DFT results

- Ni3PdCo3Fe in P-4m2, no. 115, uniaxial strain ∥ [001]: -2.4%: SevenNet-0 (machine-learned potential) elastic strain energy 1.679 meV per atom, uniaxial normal stress (compression negative) -1.836 GPa
- In6Se5S, 2D sheet, biaxial strain ε_∥ = +2.4%: HSE06@PBE computed VBM–CBM gap 1.99 eV
- ZnPb2SnO5 in P3m1, -0.8% biaxial strain in the (0001) plane: rev-vdW-DF2 computed VBM–CBM gap 0.00 eV
- aluminium antimonide in P63/mmc, no. 194, at p = 0.5 GPa: BLYP+SOC average DOS within approximately ±0.2 eV of the Fermi level 0.391 states/eV per atom, avg. Fermi velocity v_F 7.644 10⁵ m/s
- Ge3SiO8 in P2, no. 3, ε_biax = -0.5% in the (001) plane: GLLB-SC CBM effective mass 0.32 mₑ
- boron nitride in P-6m2, no. 187, ε_biax = -1.6% in the (0001) plane: HSE06@PBE computed VBM–CBM gap 5.77 eV; vs measured: unstrained BN (P-6m2): optical gap 6.04 eV (deep-UV cryogenic micro-photoluminescence of the exciton)
- ScGe2SbTe5 in P3m1, no. 156, uniaxial strain ∥ [1-100]: -0.8%: rev-vdW-DF2 volume 29.0 Å³ per atom
- KAsF6 in R-3: DFT (PBEsol) volume 14.3 Å³ per atom; vs measured: volume 14.17 Å³/atom (291 K, diffraction)
- K6RhCrF12 in R-3m: DFT (PBE) length of lattice vector a 6.298 Å, unit-cell parameter c 30.99 Å, crystallographic density D_x 2.890 g/cm³, average nearest-neighbor distance ⟨d_NN⟩ 2.254 Å
- B2 nickel monoaluminide: EAM (force field) arithmetic mean of the Voigt and Reuss shear moduli 24.29 GPa, Young's modulus E in the Hill approximation 67.38 GPa, C11 104.1 GPa, C12 97.24 GPa, C44 65.39 GPa; vs measured: shear modulus 76 GPa, Young's modulus 195 GPa (single crystal, scanning acoustic microscopy and depth-sensing indentation), C11 199 GPa, C12 135.4 GPa (single crystal), C44 112 GPa (B2, single crystal, 298 K)
- Pb3STe2 in I4/mmm, no. 139: AM05 volume 31.2 Å³ per atom
- TiOHCl in Pmm2, no. 25, ε_biax = +0.8% in the (001) plane: DFT (PBEsol) volume 12.2 Å³ per atom
- K2HF in P4/mmm: GW (G0W0@PBE) computed direct gap E_g,dir 7.207 eV
- Cr2V3Sr5O15 in P-3m1, no. 164: PBE+U largest local magnetic moment (spin contribution) 2.820 μB
- Ni3Cr in R-3m, no. 166: DFT (r2SCAN) average DOS within approximately ±0.2 eV of the Fermi level 1.290 states/eV per atom, avg. Fermi velocity v_F 2.830 10⁵ m/s, spin polarization near E_F -38.60 %, largest local magnetic moment (spin contribution) 0.611 μB
- Mn23La6C in Fm-3m, no. 225: DFT (PBE) volume 15.3 Å³ per atom
- SnZrS4 in P3m1, no. 156, sheared by +3% between the [1-100] and [0001] axes: PET-OMat-S+D3(BJ) (machine-learned potential) elastic strain energy 0.483 meV per atom, σ_shear 0.236 GPa
- Zn3CdO4 in Amm2, no. 38, ε_biax = -0.5% in the (001) plane: DFT (PBE) (remark: doubtful: the gap is so narrow that the bands may be inverted) CBM effective mass 0.06 mₑ
- Sn3HfSe8 in P-3m1, no. 164: PBE+D3(BJ) length of lattice vector a 7.630 Å, unit-cell parameter c 6.027 Å, crystallographic density D_x 6.374 g/cm³, average nearest-neighbor distance ⟨d_NN⟩ 2.700 Å
- Zn2Ta in Fd-3m, no. 227, under uniaxial strain of +1% in the [111] direction, other dimensions fixed: PET-OMat-S (machine-learned potential) elastic strain energy 1.241 meV per atom, uniaxial normal stress (compression negative) 2.598 GPa
- rubidium silicofluoride in Fm-3m, no. 225, uniaxial strain ∥ [111]: -0.5%: DFT (PBEsol) volume 16.5 Å³ per atom
- SiAl2 in I4/mmm, no. 139: DFT (PBE) average DOS within approximately ±0.2 eV of the Fermi level 0.407 states/eV per atom
- Gd2NClI2 in P-4m2, no. 115: DFT (PBEsol) crystallographic density D_x 6.623 g/cm³, average nearest-neighbor distance ⟨d_NN⟩ 2.859 Å, length of lattice vector a 4.790 Å, unit-cell parameter c 6.752 Å, avg. NN distance at the Gd site (4 neighbors) 2.646 Å
- antimony dioxide in I41/amd, no. 141: DFT (PBEsol) average DOS within approximately ±0.2 eV of the Fermi level 0.230 states/eV per atom
- 6H-zinc monosulfide in P63mc, no. 186, uniaxial strain ∥ [0001]: -4.5%: DFT (PBE) lowest Γ-point phonon frequency excluding acoustic modes (imaginary reported as negative) 41.41 cm^-1, average ε_∞ 5.949; vs measured: unstrained ZnS (zincblende, F-43m): electronic permittivity 5.07
- Heusler SnMnNi2 in Fm-3m, no. 225: DFT (PBEsol) crystallographic density D_x 9.129 g/cm³, average nearest-neighbor distance ⟨d_NN⟩ 2.581 Å, length of lattice vector a 5.960 Å, avg. NN distance at the Mn site (8 neighbors) 2.581 Å; vs measured: a = 6.05 Å (L2_1 Heusler)
- WVS4 in P-6m2, -3% biaxial strain in the (10-10) plane: PBE+D3(BJ) unit-cell parameter c 11.50 Å, crystallographic density D_x 6.250 g/cm³, average nearest-neighbor distance ⟨d_NN⟩ 2.352 Å, d_min(V–first shell) 2.318 Å, distance from vanadium to the furthest atom in its first coordination sphere 2.343 Å, (10-10) out-of-plane strain 0.826 %
- Sn2Ge2SSe3, sheet, +1% biaxial strain in its plane: rev-vdW-DF2 (remark: doubtful) electron affinity χ 3.43 eV
- Zn3S2Se in I-4m2, no. 119: WC volume 20.2 Å³ per atom
- TeMoO6 in P4/mmm: PET-OMAD-S (machine-learned potential) C44 58.64 GPa
- Sn4Cu2AuCo in P2/m, no. 10, ε_biax = -3% in the (001) plane: DFT (PBEsol) distance from gold to the furthest atom in its first coordination sphere 2.775 Å, (001) out-of-plane strain 3.662 %
- VPbO2S in P4/mmm, no. 123, at p = 9 GPa: DFT (r2SCAN) average DOS within approximately ±0.2 eV of the Fermi level 0.255 states/eV per atom, spin polarization near E_F 84.61 %, largest local magnetic moment (spin contribution) 1.136 μB